Calculated properties

Sc₂O₂Se [P3̄m1, no. 164] was studied in HSE06, where its volume equals 14.3 Å³/atom.
Cu₃Ag [Pmmm, no. 47] was studied in PET-OMAD-S (machine-learned potential), where its volume equals 12.7 Å³/atom.
W₂Pd₂TiHf [Imm2, no. 44] (+1.5% uniaxial strain along [010]) was studied in PBEsol, where its volume equals 16.8 Å³/atom.
Within LDA, RbAuS [Cmcm] is found to have a volume of 27.1 Å³/atom. Experimentally, it has a volume of 29.63 Å³/atom (diffraction).
Within r²SCAN, Al₅RhRu₄ [P4/m, no. 83] is found to have a volume of 13.2 Å³/atom.
Within optPBE-vdW, TiSn₂Te₆ [C2/m, no. 12] is found to have a volume of 31.9 Å³/atom.
Within LDA, CuGa3As2Te2 [P-4m2] (+0.5% biaxial strain in the (110) plane) is found to have a volume of 24.2 Å³/atom.
BiCa₂SbO₆ [R3̄, no. 148] was studied in r2SCAN+D3(BJ)-ATM, where its volume equals 14.0 Å³/atom.